Simulation summary

Crystal; Space group; System; Method; Remark; Result; lab value
FeNiB2; Pmc21; S_B center (site 1 of 2), 25% S; DFT-PBE; -; "density of states within about 0.4 eV of the Fermi level 0.616 states/eV per atom; spin polarisation near the Fermi level -35.72 %; net spin moment of the cell 2.894 μB; largest spin moment on one atom 1.543 μB"; -
NbW2CrP2 (110); P4mm; 6.8 Å film; DFT-r2SCAN; doubtful; surface energy 1.72 J/m²; -
WVS4; P-6m2; Br_S center (next to 3 V), 6.25% Br; r2SCAN+rVV10; -; density of states within about 0.4 eV of the Fermi level 0.292 states/eV per atom; -
Pb4SSeTe2 (010); C2/m; 11.0 Å film; DFT-PBEsol; -; electron affinity 4.33 eV; -
epsilon-AuSn2 (001); -; 11.8 Å film; PET-OMAD-S (machine-learned potential); -; surface energy 0.61 J/m²; -
lautite (CuAsS); Pnma; (100) surface, 11.3 Å film; BLYP; doubtful: it includes the strain energy of another functional's geometry; surface energy 0.22 J/m²; -
Ca4Bi2O (100); I4/mmm; 7.1 Å film; DFT-PBEsol; -; calculated band gap 0.00 eV; -
TeMoO6; P4mm; -; DFT-PBE; doubtful: it includes the strain energy of another functional's geometry; energy of formation -0.98 eV per atom; -
Mo2S3Se; C2/m; free-standing 2D crystal, 2 layers; DFT-r2SCAN; -; calculated band gap 1.36 eV; Mo2S3Se (alloy, P63/mmc): optical gap = 1.79 eV (1 layer, photoluminescence)
Zn4S3Se; Cm; -; DFT-PBE; -; volume 20.9 Å³ per atom; -
TaMnSi4 (100); C2/m; 3.9 Å film; DFT-PBE; -; net moment 0.33 μB per atom; -
In2GaAlP4; Cm; (010) surface, 4.0 Å film; MACE-MPA-0 (machine-learned potential); -; surface energy 0.51 J/m²; -
wolframite nickel tungsten oxide (001); -; 9.8 Å film; DFT-PBEsol; -; electron affinity 5.94 eV; -
cubic zinc fluorozirconate; -; O_F center, 16.7% O; PW91; -; "calculated widest gap near the Fermi level 5.129 eV; calculated gap between filled and empty levels 0.000 eV"; -
LiZn (001); Fd-3m; 4.5 Å film; rSCAN; -; density of states within about 0.2 eV of the Fermi level 0.383 states/eV per atom; -
InGaS2; P3m1; -; DFT-r2SCAN; -; calculated smallest direct gap 1.375 eV; -
WPdSi; P-62m; -; DFT-PBEsol; -; volume 14.2 Å³ per atom; -
rock-salt TiN; Fm-3m; O substituting for N, 1 in 16; DFT-r2SCAN; -; "lattice constant a 4.245 Å; mean distance from the doped site to its 6 nearest neighbours 2.223 Å; change in volume per atom 0.353 %"; -
ZrSi2N4; I-42d; -; DFT-PBE; -; "mean electronic relative permittivity 6.818; long-wavelength refractive index (mean over directions) 2.611; birefringence (extraordinary less ordinary index) -0.144"; -
SrCuP; P63/mmc; -; DFT-PBE; -; calculated band gap 0.00 eV; -
scheelite lanthanum orthoniobate (001); -; 11.7 Å film; TPSS; -; electron affinity 2.94 eV; -
dinickel boride (101); I4/mcm; 6.4 Å film; DFT-PBEsol; -; surface energy 2.68 J/m²; -
scrutinyite-type tin(IV) oxide (001); -; 7.9 Å film; DFT-PBEsol; -; surface energy 1.57 J/m²; -
In2GaP3; Cm; -; DFT-PBEsol; doubtful: it relaxed to a cell whose proportions differ from the given one's by over 8%; calculated band gap 0.81 eV; -
SrMg3; P63/mmc; -; PBE+D3(BJ); doubtful; density of states within about 0.4 eV of the Fermi level 0.681 states/eV per atom; -
Ag2PdSn (100); Pmmn; 9.2 Å film; DFT (LDA); -; density of states within about 0.2 eV of the Fermi level 0.370 states/eV per atom; -
HfSnO4 (010); P21/c; 4.8 Å film; DFT-PBEsol; -; "mean distance to the nearest neighbour 1.976 Å; distance between the film's outermost nuclei 4.434 Å; shortest distance between two atoms 1.951 Å"; -
θ-tantalum(III) nitride (11-20); -; 8.8 Å film; DFT-PBEsol; -; density of states within about 0.2 eV of the Fermi level 0.507 states/eV per atom; -
B3 aluminium arsenide; -; -; PBE+D3(BJ); -; "shear modulus (Hill average) 40.32 GPa; Young's modulus (Hill average) 102.0 GPa; elastic constant C11 108.3 GPa; elastic constant C12 54.48 GPa; elastic constant C44 52.85 GPa; Poisson's ratio (Hill average) 0.265"; shear modulus = 42.4 GPa, Young's modulus = 116 GPa, C11 = 119.9 GPa (zincblende), C12 = 57.2 GPa (zinc blende, 300 K), C44 = 57.2 GPa (zinc blende, 300 K), Poisson's ratio = 0.27
L11 NiCu (10-10); R-3m; 6.4 Å film; revPBE; -; work function 4.63 eV; -
TiSnTe4; Imma; -; AM05; doubtful: it includes the strain energy of another functional's geometry; energy of formation -0.37 eV per atom; -
niobium disilicide; P3112; -; DFT-r2SCAN; -; density of states within about 0.4 eV of the Fermi level 0.301 states/eV per atom; -